Stillinger-Weber (force field) run on Hg₂SSe (space group #115) (remark: without LO-TO splitting) finished: top optical phonon = 338 cm⁻¹
PET-OMAD-S (machine-learned potential) run on NaPt₂S₃ (space group #166) (remark: without LO-TO splitting) finished: top optical phonon = 349 cm⁻¹
rev-vdW-DF2 run on rock-salt PbS (remark: without LO-TO splitting) finished: top optical phonon = 66 cm⁻¹ [expt.: highest zone-centre phonon = 65 cm⁻¹ (at 300 K)]
GGA-PBE run on YLuSi₂O₇ (space group #12) (remark: without LO-TO splitting) finished: top optical phonon = 1063 cm⁻¹
optB88-vdW run on InSb-I, uniaxial ε_[001] = +2%, ε⊥ = 0 (remark: without LO-TO splitting) finished: top optical phonon = 167 cm⁻¹ [expt.: unstrained InSb (zincblende, F-43m): highest zone-centre phonon = 179.6 cm⁻¹ (300 K, polarized micro-Raman)]
GGA-PBE run on TiWO₅ (space group #107) (remark: without LO-TO splitting) finished: top optical phonon = 999 cm⁻¹
GGA-PBE run on WC-type NbN, -0.5% biaxial strain parallel to (0001) (remark: without LO-TO splitting) finished: top optical phonon = 526 cm⁻¹
GFN1-xTB (tight binding) run on wurtzite InP (space group P63mc), +2% biaxial strain in the (0001) plane (remark: without LO-TO splitting) finished: top optical phonon = 326 cm⁻¹ [expt.: InP (F-43m): highest zone-centre phonon = 304 cm⁻¹ (at room temperature, by Raman scattering, on a single crystal)]
MACE-MPA-0 (machine-learned potential) run on InGaAsSb (space group R3m), +1.2% biaxial strain in the (0001) plane (remark: without LO-TO splitting) finished: top optical phonon = 201 cm⁻¹
r²SCAN run on TaPbSe2 (space group P-6m2), -3% uniaxial strain along [11-20], other dimensions held (remark: without LO-TO splitting) finished: top optical phonon = 285 cm⁻¹
GGA-PBE run on CsRbH2 (space group P4/mmm) (remark: without LO-TO splitting) finished: top optical phonon = 692 cm⁻¹
PET-OMAD-S (machine-learned potential) run on HfGa₈ (space group #139) (remark: without LO-TO splitting) finished: top optical phonon = 157 cm⁻¹
MACE-MPA-0 (machine-learned potential) run on W₂MoSi₆ (space group #12), +1% biaxial strain parallel to (010), zero out-of-plane strain (remark: without LO-TO splitting) finished: top optical phonon = 384 cm⁻¹
PET-OMAD-S (machine-learned potential) run on Al₅InP₆ (space group #157) (remark: without LO-TO splitting) finished: top optical phonon = 441 cm⁻¹
GGA-PBEsol run on FeSi-type CoGe, at a pressure of 6 GPa (remark: without LO-TO splitting) finished: top optical phonon = 313 cm⁻¹
SevenNet-l3i5 (machine-learned potential) run on ScGa₂AlO₆ (space group #146) (remark: without LO-TO splitting) finished: top optical phonon = 661 cm⁻¹
GGA-PBEsol run on Ag2CuSn (space group P3m1) (remark: without LO-TO splitting) finished: top optical phonon = 196 cm⁻¹
SevenNet-0 (machine-learned potential) run on Sr₂CrHfO₆ (space group #225) (remark: without LO-TO splitting) finished: top optical phonon = 751 cm⁻¹
GGA-PBE run on In2GaAlO6 (space group P-6m2) (remark: without LO-TO splitting) finished: top optical phonon = 695 cm⁻¹
PET-OMat-S (machine-learned potential) run on Cd2SeTe (space group R3m) (remark: without LO-TO splitting) finished: top optical phonon = 163 cm⁻¹
SevenNet-0 (machine-learned potential) run on Zr₁₀Al₃P₃ (space group #189) (remark: without LO-TO splitting) finished: top optical phonon = 305 cm⁻¹
GGA-PBE run on NaLaZr₂O₆ (space group #25) (remark: without LO-TO splitting) finished: top optical phonon = 736 cm⁻¹
GGA-PBE run on cubic ZrO₂, at a pressure of 4 GPa (remark: without LO-TO splitting) finished: top optical phonon = 560 cm⁻¹ [expt.: ZrO2 (monoclinic, P21/c) at ambient pressure: highest zone-centre phonon = 753 cm⁻¹ (powder, Raman spectroscopy)]
PET-OMat-S (machine-learned potential) run on Mg₇S₆Se (space group #44) (remark: without LO-TO splitting) finished: top optical phonon = 394 cm⁻¹
GGA-PBE run on rock-salt TiC, at a pressure of 2.5 GPa (remark: without LO-TO splitting) finished: top optical phonon = 524 cm⁻¹
MACE-MPA-0 (machine-learned potential) run on Cu₂MgSiSe₄ (space group #164) (remark: without LO-TO splitting) finished: top optical phonon = 326 cm⁻¹
PET-OMat-S (machine-learned potential) run on Nb₆AlIn (space group #200) (remark: without LO-TO splitting) finished: top optical phonon = 267 cm⁻¹
SevenNet-0 (machine-learned potential) run on NaCl-type CeO, -0.5% biaxial strain parallel to (111) (remark: without LO-TO splitting) finished: top optical phonon = 256 cm⁻¹
PET-OMat-S (machine-learned potential) run on HfTiO4 (space group Pc), -1.6% biaxial strain in the (001) plane (remark: without LO-TO splitting) finished: top optical phonon = 777 cm⁻¹
MACE-MPA-0 (machine-learned potential) run on TiAu₂ (space group #139), +0.8% biaxial strain parallel to (001) (remark: without LO-TO splitting) finished: top optical phonon = 200 cm⁻¹
GGA-PBE run on Hg3S2Se (space group P-3m1) (remark: without LO-TO splitting) finished: top optical phonon = 192 cm⁻¹
GGA-PBE run on CoNiTe2 (space group P-3m1), at 20 GPa (remark: without LO-TO splitting) finished: top optical phonon = 290 cm⁻¹